Calculated properties

Calculations on zinc-blende GaSb with GGA-PBE yield a Voigt–Reuss–Hill shear modulus of 25.73 GPa, a VRH Young's modulus of 64.53 GPa, a c11 of 70.08 GPa, a c12 of 30.54 GPa, a c44 of 30.69 GPa and a VRH Poisson's ratio of 0.254. Experiment gives it a shear modulus of 34 GPa (polycrystal, 298 K), a Young's modulus of 76 GPa (cubic, 298 K), a C11 of 88.5 GPa (cubic, 298 K), a C12 of 40.4 GPa (single crystal, 298 K, adiabatic), a C44 of 43.16 GPa (298 K, ultrasonic wave velocities) and a Poisson's ratio of 0.3 (sphalerite).
Calculations on a Ge dopant on a P site (site 1 of 4) in ordered AlP₀.₈As₀.₂ (R3m) (1 in every 12 substituted) with r²SCAN (remark: doubtful: it includes the strain energy of another functional's geometry) yield a substitution energy E_sub of 2.64 eV.
Calculations on the (001) surface of rutile HfO2 (P42/mnm) (4.8 Å film) with revPBE yield a surface energy σ of 2.12 J m⁻².
With GGA-PBEsol, we obtain for ordered In₀.₆Ga₀.₄Sb (C2) (remark: doubtful) a Voigt–Reuss–Hill shear modulus of 20.22 GPa, a VRH Young's modulus of 52.92 GPa, a VRH Poisson's ratio of 0.309, a Vickers hardness HV from an empirical formula of 3.053 GPa, a polycrystalline longitudinal elastic wave velocity vl of 3.595 km/s and a polycrystalline shear wave velocity of 1.891 km/s.
Calculations on a neutral Au-on-Ge antisite defect (site 2 of 2) in K₃AuGe₄ (Pmmn) (supercell of 32 atoms) with r²SCAN yield a mean outward NN displacement Δr around the defect of -0.006 angstrom and a largest host-atom relaxation distance of 0.257 angstrom.
With GGA-PBE, we obtain for a neutral O vacancy (next to 3 Nb) in B-Nb2O5 (C2/c) (28-atom cell, O-rich) an E_f of 5.66 eV.
With RPBE, we obtain for the (112̄0) face of Al₅N₂P₂As (R3m) (film 7.1 angstroms in thickness) (remark: doubtful: it includes the strain energy of another functional's geometry) a surface energy σ of 0.24 J m⁻².
With r²SCAN, we obtain for skutterudite IrSb₃ a theoretical largest energy gap near the Fermi level of 0.355 eV and a theoretical energy of the lowest unoccupied state relative to the highest occupied state of 0.355 eV.
Calculations on phenacite-type Ge₃N₄ with revPBE+D3(BJ) yield a theoretical band gap of 2.15 eV.
With DFT-LDA, we obtain for a neutral Te vacancy defect (site 3 of 3) in ordered HgSe₀.₂₅Te₀.₇₅ (R3m) (32-atom supercell, referenced to the pure elements) an E_f of 2.78 eV.
With GGA-PBE, we obtain for a (112̄0)-oriented film of Hf (ca. 10 Å thick, outermost hafnium exchanged for zirconium) a ⟨dNN⟩ of 3.053 angstrom, a thickness between the outermost atoms of 7.802 angstrom and a distance from a substituent to the closest unsubstituted atom of the slab of 3.026 angstrom.
With GGA-PBE, we obtain for a N dopant on an O site (site 3 of 3) in Ta₂O₅ (Cmmm) (1 in every 20 substituted) a substitution energy E_sub of 4.56 eV.
With DFT-LDA, we obtain for the (100) face of RhCo (Pmmn) (film 9.1 angstroms in thickness) a ⟨dNN⟩ of 2.440 angstrom, a film thickness measured between the outermost atomic centers of 7.722 angstrom and a shortest interatomic distance d_min of 2.372 angstrom.
With PW91, we obtain for the (112̄0) face of ordered Mg₀.₅Zn₀.₅O (R3̄m) (film 4.5 angstroms in thickness) a valence band maximum below the vacuum level of 3.98 eV.
With PBEsol+D3(BJ), we obtain for the (001) face of rutile SnO₂ (film 8.0 angstroms in thickness) a theoretical band gap of 0.60 eV. In experiments on bulk SnO2 (rutile, P42/mnm), the band gap is 3.59 eV (direct forbidden).
With GGA-PBE, we obtain for the (112̄0) face of NbSiC₂ (P3m1) (film 8.0 angstroms in thickness) a work function φ of 3.99 eV.
With SevenNet-l3i5 (machine-learned potential), we obtain for a Ta dopant on a Zr site in Hf₂ZrC₃ (P3̄m1) (1 in every 4 substituted) a substitution energy E_sub of 0.17 eV.
Calculations on ordered Ta₀.₅Nb₀.₅N (P6̄m2) with GGA-PBE yield an enthalpy of formation of -1.17 eV per atom.
Calculations on the (110) face of Hf₂MnCo (P4/mmm) (film 6.6 angstroms in thickness) with DFT-LDA (remark: doubtful) yield a theoretical band gap of 0.00 eV.
With PBE+D3(BJ), we obtain for a neutral In vacancy defect (next to 1 Ga and 3 Se) in In₂Ga₂S₃Se (P3m1) (32-atom supercell, referenced to the pure elements) an E_f of 2.55 eV.
Calculations on the (11-20) surface of InGaSb2 (P3m1) (9.1 Å film) with SCAN yield a valence band maximum below the vacuum level of 4.91 eV.
With PW91, we obtain for ordered Ta₀.₅Nb₀.₅C (P3m1) a DOS within ~0.4 eV of EF of 0.739 states/eV per atom.
With HSE06@PBE, we obtain for AgP₂ (P2₁/c) a theoretical minimum direct energy gap of 1.341 eV.
Calculations on the (100) surface of B19 WIr (Pmma) (8.9 Å film) with r²SCAN yield a DOS within ~0.2 eV of EF of 0.730 states/eV per atom.
With MACE-MPA-0 (machine-learned potential), we obtain for the (010) face of BaAu₂PbO₄ (C2/m) (film 5.7 angstroms in thickness) a surface energy σ of 0.38 J m⁻².
With HSEsol, we obtain for the (112̄0) face of Pb₂SnS₂Se (P3m1) (film 4.3 angstroms in thickness) an electron affinity of 3.13 eV.
With GGA-PBE, we obtain for a Sr dopant on an Y site (10-fold site) in Y₄As₂S₃ (P6̄m2) (1 in every 12 substituted) (remark: doubtful: it includes the strain energy of another functional's geometry) a substitution energy E_sub of 1.02 eV.
Calculations on the (010) surface of InGa4P3As2 (Cm) (4.0 Å film) with r²SCAN yield an electron affinity of 3.62 eV.
Calculations on a nanosheet of Cd₂AsI (P3m1) (2L) with PBE+D3(BJ) yield a cleavage energy of 0.30 J m⁻².
Calculations on the (112̄0) face of KMgNiO₆I (P312) (film 5.2 angstroms in thickness) with r²SCAN yield an electron affinity of 5.69 eV.
With GGA-PBE, we obtain for the (010) face of TaNb₂C₃ (Immm) (film 6.7 angstroms in thickness) a work function φ of 3.53 eV.
Calculations on a neutral Mo vacancy in Mo3C2P (R32) (24-atom cell) with GGA-PBE yield a mean outward NN displacement Δr around the defect of 0.043 angstrom and a largest host-atom relaxation distance of 0.219 angstrom.